Computed values

| formula | symmetry | case | theory | remark | result | expt. |
|---|---|---|---|---|---|---|
| VFe2B4 | Immm, orthorhombic | - | SevenNet-0 (machine-learned potential) | - | shear modulus (VRH average) 90.91 GPa; polycrystalline Young's modulus (Hill) 244.2 GPa; polycrystalline Poisson's ratio ν (Hill average) 0.343; polycrystalline longitudinal sound velocity 7.859 km/s; polycrystalline transverse sound velocity 3.841 km/s; Debye temperature ΘD from the average sound velocity 644.3 K | - |
| ZrPt5Co2 | I4/mmm, tetragonal | (110)-layered antiferromagnetic order | hybrid DFT (HSE06) | - | volume 15.2 Å^3/atom | - |
| MgHg5Te6 | P3m1, trigonal | - | hybrid DFT (HSE06) | - | calculated band gap 0.25 eV | - |
| ordered GaSe0.5S0.5 | Cm, monoclinic | uniaxial [100] strain of -1% | HSE06+D3 | - | lattice parameter a 9.840 Å; b-axis length 3.696 Å; lattice constant c 5.677 Å; ρ_calc 4.179 g/cc; average nearest-neighbor distance ⟨dNN⟩ 2.380 Å; minimum first-shell coordination distance d_min of S 2.351 Å | - |
| W3S2Se4 | P3m1, trigonal | - | PET-MAD-S 1.6+D3(BJ) (machine-learned potential) | - | volume 20.2 Å^3/atom | - |
| LiHg2AlSe4 | I-4, tetragonal | - | hybrid DFT (HSE06) | - | ΔEf -0.77 eV per atom | - |
| Ta7Ge | Pm-3 | - | PET-OMat-S (machine-learned potential) | - | polycrystalline longitudinal sound velocity 4.178 km/s; polycrystalline transverse sound velocity 2.049 km/s; Debye temperature ΘD from the average sound velocity 261.2 K | - |
| HgZnSeTe | P-4m2 | - | Stillinger-Weber (force field) | without LO-TO splitting | highest Γ-point phonon frequency 299 cm⁻¹ | - |
| Ti3Pd2Ni2P4 | Pm, monoclinic | - | DFT-PBEsol | - | D(E) averaged from about 0.4 eV below to about 0.4 eV above EF 0.441 states/eV per atom | - |
| Mg2PbHg2Te5 | R3m, rhombohedral | - | vdW-DF-C09 | - | hole effective mass (harmonic mean over directions) 0.144 m_0 | - |
| LuOBiS2 | P4/nmm, tetragonal | in the unit cell of CeOBiS2 | HSE06+D3(BJ) | - | calculated lowest direct bandgap 1.149 eV | - |
| YFe2 | Fd-3m | - | HISS | - | net spin moment 1.20 μB/atom | saturation moment per atom 0.97 μB |
| WSSe | P-6m2, hexagonal | (0001)-plane biaxial strain: -1% | hybrid DFT (HSE06) | - | calculated band gap 1.41 eV | WSSe (P3m1): optical gap 1.89 eV (film, 1 layer, 4 K, reflectance contrast and photoluminescence) |
| PoCl2 | P4/mmm | started as P4/mmm | DFT (LDA) | - | volume 27.2 Å^3/atom | PoCl2 (Pmmm): volume 23.77 Å³/atom (diffraction) |
| molybdenum iron boride | P4/mbm, tetragonal | +2.4% biaxial strain parallel to (110), zero out-of-plane strain | DFT-PBEsol | - | net spin moment 0.37 μB/atom | - |
| FeC4N6 | P4_2/mnm, tetragonal | - | DFT-PBEsol | - | electron effective mass m* 1.51 m_0 | - |
| MgMnBr6 | P312 | - | PBEsol+SOC | - | maximum site-projected spin moment 2.873 Bohr magnetons; maximum on-site orbital magnetic moment (absolute value) 0.047 Bohr magnetons | - |
| tin monosulfide | Pmn2_1, orthorhombic | - | r²SCAN+rVV10 | doubtful: it relaxed to a cell whose proportions differ from the given one's by over 8% | relative energy vs. the P4/nmm polymorph -84.07 meV per atom | - |
| HfZr2C2 | P3m1, trigonal | - | BLYP | doubtful: it includes the strain energy of another functional's geometry | ΔEf -0.84 eV per atom | - |
| MgCuZn2Se4 | I-42m, tetragonal | uniaxial [100] strain of -2% | PBEsol+DMFT | - | long-time d-shell moment in the paramagnet (maximum over sites) 0.048 Bohr magnetons; largest unscreened (instantaneous) d-shell local moment 0.412 Bohr magnetons; quasiparticle mass enhancement 1.018 | - |
| Na2H11PO8 | Pmn2_1, orthorhombic | [100] axis strained by +3%, remaining dimensions unchanged | r²SCAN+D3(BJ) | without LO-TO splitting | highest Γ-point phonon frequency 3589 cm⁻¹ | - |
| Hf2Ti2SnS10 | C2/m, monoclinic | - | rev-vdW-DF2 | - | ΔEf -1.35 eV per atom | - |
| ordered PbSnSe1.5Te0.5 | P4mm, tetragonal | - | DFT (r2SCAN) | - | ΔEf -0.47 eV per atom | - |
| Fe3Ir2PdNi6 | Pmm2, orthorhombic | - | N12 | - | D(E) averaged from about 0.4 eV below to about 0.4 eV above EF 1.137 states/eV per atom; spin polarization near the Fermi level -31.19 %; maximum site-projected spin moment 2.829 Bohr magnetons | - |
| ordered Sr0.5Ca0.5S2 | P4/nbm, tetragonal | - | PET-OMAD-S (machine-learned potential) | - | ΔEf -1.46 eV per atom | - |
| Sr2Ag2NiO2Se2 | I4/mmm, tetragonal | - | hybrid DFT (HSE06) | - | maximum site-projected spin moment 1.727 Bohr magnetons | - |
| KYNb2O6 | I-42m, tetragonal | - | DFT-PBEsol | - | volume 12.4 Å^3/atom | - |
| ordered NaCdGe0.5Sn0.5 | P-6m2, hexagonal | in the unit cell of Na2Zn2GeSn | hybrid DFT (HSE06) | - | calculated band gap 0.00 eV | - |
| Nb2Se5 | Pmmn, orthorhombic | - | rVV10 | - | lowest zone-centre optic mode frequency (negative when imaginary) -48.85 cm⁻¹ | - |
| FeNb2S6 | Cm | Cm order with 56% unlike pairs | HISS | doubtful | calculated band gap 0.21 eV | - |
| W4IrRhAl6 | P-3m1, trigonal | - | DFT-PBEsol | - | volume 14.3 Å^3/atom | - |
| C3H7NO2 | P-1, triclinic | 1 GPa | rVV10 | doubtful: it relaxed to a cell whose proportions differ from the given one's by over 8% | electron effective mass m* 2.40 m_0 | - |